tetragonal InTe in I4/mcm, No. 140, Sn_In (4-fold site), 1-in-16 replacement
functional: r2SCAN
maximum site-projected spin moment: 0.103 μB

double perovskite OsFeCa₂O₆ (010), 11.0 Å thick film
functional: PBEsol
remark: doubtful
maximum site-projected spin moment: 3.421 μB

Ca2MnO4 in Cmce
functional: r2SCAN
remark: not the ground state
maximum site-projected spin moment: 2.742 μB
experiment: Ca2MnO4 (K2NiF4 type): ordered moment = 2 μB (for Mn, neutron diffraction)

NbMnIrAl in F-43m, (110) surface, 8.6 Å film
functional: HSE06
maximum site-projected spin moment: 4.223 μB

rhombohedral Pb₂BaC₂O₆F₂ in R3̄m, No. 166, In_Pb, 1-in-8 replacement
functional: r²SCAN+D3(BJ)
remark: doubtful: the result may have an error that comes from the set-up or the analysis
maximum site-projected spin moment: 0.180 μB

tetragonal ZnNi₁₄Ta in P4/mmm, No. 123
functional: HSE06
maximum site-projected spin moment: 1.221 μB

hexagonal MnLa₄OS₆ in P6₃mc, No. 186
functional: r²SCAN+rVV10
remark: not the ground state
maximum site-projected spin moment: 4.393 μB

monoclinic CuI₂O₆ in P2₁, No. 4
functional: PBEsol+D3(BJ)
maximum site-projected spin moment: 0.582 μB

MnGe4Se5 in I4, (100) surface, 8.7 Å film
functional: HSE06
maximum site-projected spin moment: 4.489 μB

orthorhombic VMgO₃ (110) in Cmcm, No. 63, 4.7 Å thick film
functional: r2SCAN
maximum site-projected spin moment: 0.606 μB

YVN2 in P63/mmc, (11-20) surface, 7.7 Å film
functional: optPBE-vdW
maximum site-projected spin moment: 0.503 μB

Mn₂TiS₆, two-dimensional crystal
functional: r²SCAN+rVV10
maximum site-projected spin moment: 3.082 μB

monoclinic CrTeSe₄ in P2/m, No. 10
functional: HSE06
maximum site-projected spin moment: 3.050 μB

monoclinic VMg₂O₃ in C2/m, No. 12, neutral vanadium-on-Mg antisite defect, 48-site supercell
functional: HSE06
maximum site-projected spin moment: 2.291 μB

tetragonal Fe₂CdO₄ in I4₁/amd, No. 141
functional: BLYP
maximum site-projected spin moment: 3.830 μB

orthorhombic ordered PbSe₀.₂₅Te₀.₇₅ in Pmmm, No. 47, neutral V_Pb (site 3 of 3), 32-site supercell
functional: RS-DDH
maximum site-projected spin moment: 0.205 μB

cubic RuNaRb₂F₆ (110) in Fm3̄m, No. 225, 12.0 Å thick film
functional: r2SCAN
maximum site-projected spin moment: 0.713 μB

CaFeOSe in P21
functional: rev-vdW-DF2+U
maximum site-projected spin moment: 3.573 μB
experiment: CaFeOSe (Cmc21): ordered moment = 3.52 μB (for Fe, 5 K, powder neutron diffraction)

hexagonal UK₂F₆ in P6̄2m, No. 189
functional: AM05+U
maximum site-projected spin moment: 2.011 μB

monoclinic Ti₃Cu₂O₈ in C2/m, No. 12
functional: r²SCAN+D3(BJ)
remark: not the ground state
maximum site-projected spin moment: 0.682 μB

rhombohedral RuLaBa₂O₆ in R3̄, No. 148
functional: WC
remark: not the ground state
maximum site-projected spin moment: 1.888 μB
experiment: RuLaBa2O6 (P-1): ordered moment = 1.96 μB (powder, for Ru, neutron diffraction)

LN-type SnZnO₃, Re_Zn, 1-in-8 replacement
functional: r2SCAN
remark: doubtful: differences from other cells or methods may come from unequal k-meshes, smearings or other settings
maximum site-projected spin moment: 1.696 μB

β-CrRbCl₃ (100) in C2/m, No. 12, 12.0 Å thick film
functional: HISS
remark: not the ground state
maximum site-projected spin moment: 3.635 μB

monoclinic GdS₂ (001) in P2₁/c, No. 14, 15.5 Å thick film
functional: HISS
maximum site-projected spin moment: 7.012 μB

diaboleite (H₄Pb₂CuO₄Cl₂)
functional: r2SCAN
maximum site-projected spin moment: 0.671 μB

K2FeGeTe4 in I-42m
functional: PBEsol+SOC
maximum site-projected spin moment: 3.228 μB
maximum on-site orbital magnetic moment (absolute value): 0.096 μB

trigonal Pu₂O₃ in P3̄m1, No. 164
functional: r2SCAN
maximum site-projected spin moment: 4.961 μB
experiment: ordered moment = 0.6 μB (powder, for Pu, neutron diffraction below the Neel temperature of 19 K)

hexagonal IrMn₂N (112̄0) in P6̄m2, No. 187, 9.2 Å thick film
functional: HSEsol
maximum site-projected spin moment: 3.785 μB

BaFe2B2O7 in R32, N substituting for O (2-fold site), 1 in 28
functional: r2SCAN
remark: not the ground state
maximum site-projected spin moment: 3.848 μB

monoclinic Gd₂Si₂O₇ (010) in P2₁/c, No. 14, 16.5 Å thick film
functional: vdW-DF2
maximum site-projected spin moment: 6.758 μB

rhombohedral PuSrO₄ (112̄0) in R3̄m, No. 166, 7.8 Å thick film
functional: r2SCAN
maximum site-projected spin moment: 3.216 μB

V2Pt3S3Se7 in Cm, sheet, 2 layers
functional: HSE06+D3(BJ)
maximum site-projected spin moment: 1.262 μB